Within r²SCAN, GaPd2Ti2Sb (#40) (under an applied pressure of 2.5 GPa) is found to have a calculated E_gap of 0.68 eV.
Within HSE, Mg3TeSe2 (Immm) (+1% biaxial strain in the (010) plane) is found to have a length of lattice vector a of 4.004 Å, a lattice parameter b of 5.603 Å, a length of lattice vector c of 12.05 Å, a volumetric mass density of 4.404 g/cm^3, an average nearest-neighbor distance of 2.744 Å and a minimum first-shell coordination distance d_min of Se of 2.715 Å.
C4H3BrN2 (#14) (under an applied pressure of 2 GPa) was studied in PET-OMat-S+D3(BJ) (machine-learned potential) (remark: without LO-TO splitting), where its highest phonon wavenumber at q = 0 (without LO–TO splitting) equals 3143 cm-1.
MnMgSi (#129) (uniaxial ε_[001] = +2.4%, ε_⊥ = 0) was studied in GGA-PBEsol, where its DOS within ~0.2 eV of E_F equals 0.518 states/eV per atom, its spin polarisation of the electronic states near the Fermi level equals -6.30 %, its maximum local spin moment equals 1.879 μB, its magnetocrystalline anisotropy K per atom (K > 0 for an easy axis) equals 0.082 meV atom⁻¹, its volumetric magnetocrystalline anisotropy K_mc (positive for easy axis, negative for easy plane) equals 0.845 MJ/m³ and its orbital contribution to the magnetic moment of the most magnetic element equals 0.024 μB.
Within HSE, Al3Au7 (#12) (fixed Pd7Al3 cell) is found to have a DOS within ~0.2 eV of E_F of 0.193 states/eV per atom.
La2Zn5Sn3 (P-4m2) was studied in r²SCAN+SOC, where its atomic volume equals 22.8 Å^3/atom.
Bi4Sc5Se (#87) was studied in GGA-PBEsol, where its ΔH_f equals -0.90 eV/atom.
Within PET-OMat-S (machine-learned potential), Pd9MnW2 (#123) is found to have a single-crystal elastic constant C44 of 96.88 GPa, a Poisson's ratio (Voigt–Reuss–Hill average) of 0.310, a longitudinal wave speed c_L in a polycrystal of 4.817 km s⁻¹, a transverse acoustic velocity v_T in polycrystalline form of 2.527 km s⁻¹ and an elastic-constant Debye temperature T_D of 339.3 K.
V2TiZr2N5 (R3m) was studied in MACE-MPA-0 (machine-learned potential), where its single-crystal elastic constant C44 equals 121.2 GPa, its Poisson's ratio (Voigt–Reuss–Hill average) equals 0.299, its longitudinal wave speed c_L in a polycrystal equals 7.564 km s⁻¹, its transverse acoustic velocity v_T in polycrystalline form equals 4.050 km s⁻¹ and its elastic-constant Debye temperature T_D equals 620.1 K.
Within DFT-LDA, SmNiO3 (Pm-3m) (started as Pm-3m) is found to have a magnetic moment of 0.97 Bohr magnetons per atom.
Within EAM (force field), Ni4PdCo2Pt (#47) (uniaxial strain ∥ [100]: -1%) is found to have an atomic volume of 11.8 Å^3/atom.
Fe2MnPt (Fm-3m) was studied in HSE, where its calculated E_gap equals 0.00 eV.
Bi2Ca2Sr2Se (#139) (under an applied pressure of 1 GPa) was studied in PBEsol0, where its calculated E_gap equals 1.42 eV.
Within r²SCAN, FeLiSe2 (#122) (remark: not the ground state; doubtful: it relaxed to a cell whose proportions differ from the given one's by over 8%) is found to have a calculated E_gap of 0.00 eV.
Within GGA-PBEsol, NiAgCuAl (Pmmm) (+1% biaxial strain in the (001) plane) is found to have an atomic volume of 13.1 Å^3/atom.
ZnNiMn2C (#123) (ferromagnetic alignment) was studied in DFT-LDA, where its maximum local spin moment equals 1.934 μB.
NaRuO3 (R-3c) was studied in mBEEF (remark: not the ground state; doubtful: it includes the strain energy of another functional's geometry), where its ΔH_f equals -1.37 eV/atom.
Within vdW-DF, HgAu2GeS4 (#121) is found to have a ΔH_f of -0.23 eV/atom.
Within OFR2, NpTe (#225) is found to have a magnetic moment of 2.22 Bohr magnetons per atom.
Within MACE-MPA-0 (machine-learned potential), ZrTaCa2O6 (#146) is found to have a lowest Γ-point phonon frequency excluding acoustic modes (imaginary reported as negative) of 150.7 cm-1.
Within DFT-LDA, C4O2S4 (#14) is found to have a harmonic mean of the directional hole effective masses of 3.953 m_e.
Within BEEF-vdW, YCd2SrTe4 (#10) is found to have an atomic volume of 33.8 Å^3/atom.
Within GGA-PBEsol, PtCr (#51) (remark: not the ground state; doubtful) is found to have an atomic volume of 13.0 Å^3/atom.
MoAg2Br6 (#148) was studied in PBEsol+SOC, where its magnetic moment equals 0.22 Bohr magnetons per atom.
Within vdW-DF-cx, SnNiIrZr (#160) (uniaxial strain ∥ [11-20]: -1.2%) is found to have a DOS within ~0.2 eV of E_F of 0.679 states/eV per atom and an average band velocity magnitude at E_F of 3.463 10⁵ m/s.
AlAgGeO4 (#5) was studied in SCAN (remark: doubtful: it includes the strain energy of another functional's geometry), where its ΔH_f equals -1.96 eV/atom.
fcc Fe (uniaxial ε_[110] = -1.5%, ε_⊥ = 0) was studied in r²SCAN, where its DOS within ~0.2 eV of E_F equals 0.826 states/eV per atom, its average band velocity magnitude at E_F equals 4.269 10⁵ m/s, its spin polarisation of the electronic states near the Fermi level equals -68.76 %, its maximum local spin moment equals 2.841 μB, its E(ε) − E(0) equals 1.767 meV atom⁻¹ and its axial stress under uniaxial loading (tensile positive) equals -2.839 GPa. When unstrained Fe (fcc, Fm-3m) is measured, the ordered moment is 0.7 μB (for Fe, metastable fcc phase).
V3S2Te4 (#156) was studied in r²SCAN+rVV10 (remark: doubtful), where its atomic volume equals 23.7 Å^3/atom.
Mg2Sc2Pd3Pt9 (I4/mmm) was studied in GGA-PBEsol, where its DOS within ~0.4 eV of E_F equals 0.773 states/eV per atom.
Within DFT-LDA, ordered Ga0.5Al0.5As (#156) is found to have a harmonic mean of the directional hole effective masses of 0.148 m_e.
Within HISS+SOC, NaNbO2 (P-6m2) is found to have an atomic volume of 10.9 Å^3/atom. When NaNbO2 (P63/mmc) is measured, the volume is 11.01 Å³/atom (diffraction).
Within SevenNet-0 (machine-learned potential), NiCo2La6 (#162) (remark: doubtful: it relaxed to a cell whose proportions differ from the given one's by over 8%; without LO-TO splitting) is found to have a highest phonon wavenumber at q = 0 (without LO–TO splitting) of 122 cm-1.